Crystal & Space group & Case & Theory & Calculated bandgap [eV] & experiment \\
\hline
cubic rhenium(VI) oxide & Pm-3m & -1% uniaxial strain along [001] & GGA-PBE & 0.0 & unstrained ReO3 (Pm-3m): band gap = 0 eV (a metal, no gap) \\
Cd4SeTe3 & P3m1 & -1% biaxial strain in the (0001) plane & HSE06@PBE & 1.0 & - \\